IrPt₂Al₂ intermetallic [P3̄m1, no. 164], under 5 GPa by r²SCAN+rVV10 -> volume per atom 14.7 Å^3/atom
platinum germanide PtGe₂ [Fm3̄m, no. 225] by SevenNet-l3i5 (machine-learned potential) -> volume per atom 18.4 Å^3/atom [measured: PtGe2 (Pnnm): volume = 17.39 Å³/atom (diffraction)]
Bi₂O₂Se [I4/mmm, no. 139], under 7.5 GPa by r2SCAN -> volume per atom 17.3 Å^3/atom [measured: Bi2O2Se (I4/mmm) at ambient pressure: volume = 18.49 Å³/atom (diffraction)]
SrPdTe [I41md] by PET-OMAD-S (machine-learned potential) -> volume per atom 26.5 Å^3/atom
Ti4Ru3Al [P4/mmm] by PET-OMAD-S (machine-learned potential) -> volume per atom 14.5 Å^3/atom
rubidium silver gold sulfide RbAg₂AuS₂ [C2/m, no. 12], +1.6% equibiaxial strain in (010) by PBEsol -> volume per atom 28.1 Å^3/atom
YRuCu intermetallic [Imma, no. 74] by HISS -> volume per atom 17.1 Å^3/atom
Ga6N2P2BiSb [P1] by HSE06 -> volume per atom 19.4 Å^3/atom
CoZn₂ intermetallic [P3̄m1, no. 164] by r2SCAN -> volume per atom 12.8 Å^3/atom
Mg₂Sb₂SeS₃I₂ [Cm, no. 8] by LDA -> volume per atom 24.1 Å^3/atom
SnGeSi₄ [Imm2, no. 44] by LDA -> volume per atom 22.1 Å^3/atom
cesium lanthanum telluride CsLaTe₂ [R3m, no. 160], -1.2% strain applied along the [112̄0] axis by HSE06 -> volume per atom 43.5 Å^3/atom